crystal & space group & system & theory & remark & result & expt. \\
\hline
CoBiS & Pmn21 & +0.75% biaxial strain in the (010) plane & HSE06 hybrid DFT & without LO-TO splitting & highest optical phonon frequency at Γ 336 1/cm & - \\
tetragonal YRu$_{2}$GeSi & I4mm & - & optB86b-vdW & - & formation energy per atom -0.75 eV atom⁻¹ & - \\
rock-salt VC & Fm$\bar{3}$m & +2.25% shear strain between [110] and [001] & r2SCAN meta-GGA & without LO-TO splitting & highest optical phonon frequency at Γ 533 1/cm & - \\
tetragonal CaLa$_{2}$Li$_{3}$ & P4/mmm & - & BEEF-vdW & - & electronic density of states near the Fermi level (within about 0.2 eV) 1.383 states/eV per atom & - \\
Ni4CdSb & C2/m & - & HSE06 hybrid DFT & doubtful & formation energy per atom 0.00 eV atom⁻¹ & - \\
Ag9Pt & P4/mmm & - & HSE06 hybrid DFT & - & electronic density of states near the Fermi level (within about 0.2 eV) 0.256 states/eV per atom & - \\
SrSi2 & P4332 & - & DFT (PBEsol) & - & average volume per atom 22.8 Å³ per atom & volume = 23.26 Å³/atom (diffraction) \\
triclinic TaV$_{2}$Ru$_{3}$Co$_{3}$Pt$_{3}$ & P$\bar{1}$ & - & r2SCAN meta-GGA & - & electronic density of states near the Fermi level (within about 0.4 eV) 0.709 states/eV per atom; frequency of the highest optical mode at Γ in the computed cell 268.7 1/cm; ΔE$_{mix}$ vs. Pmmm VRuCoPt and Pmmm TaRuCoPt 11.95 meV/atom & - \\
orthorhombic Hf$_{2}$MoN & Immm & - & HSE06 hybrid DFT & - & electronic density of states near the Fermi level (within about 0.2 eV) 0.532 states/eV per atom; Fermi velocity averaged over the Fermi surface 3.560 10⁵ m/s & - \\
monoclinic ordered In$_{3}$AsSe$_{1.5}$S$_{0.5}$ & C2 & - & PET-MAD-S 1.6 (machine-learned potential) & - & Debye temperature (elastic) 247.1 K & - \\
hexagonal Ti$_{2}$NbC$_{2}$Si & P6$_{3}$mc & - & N12 & - & electronic density of states near the Fermi level (within about 0.4 eV) 0.308 states/eV per atom & - \\
CaO & - & -2% biaxial strain in the (111) plane & TPSS & - & calculated minimum vertical band gap 4.131 eV & unstrained CaO (NaCl type, Fm-3m): smallest direct gap = 6.88 eV (single crystal, 2 K, direct gap at X point) \\
rhombohedral NaYS$_{2}$ & R3m & - & AM05 & - & calculated energy gap 2.26 eV & NaYS2 (R-3m): band gap = 4.01 eV (doped, band edge in photoluminescence excitation) \\
orthorhombic Cs$_{2}$PdSe$_{2}$ & Immm & - & r2SCAN meta-GGA & - & average volume per atom 32.8 Å³ per atom & - \\
hexagonal ZrRhPt & P6$_{3}$/mmc & - & revTPSS & - & electronic density of states near the Fermi level (within about 0.2 eV) 0.613 states/eV per atom & - \\
rhombohedral Ba$_{2}$LaTaO$_{6}$ & R$\bar{3}$ & -2% biaxial strain in the (0001) plane & r²SCAN+D3(BJ)-ATM & - & calculated energy gap 4.25 eV & - \\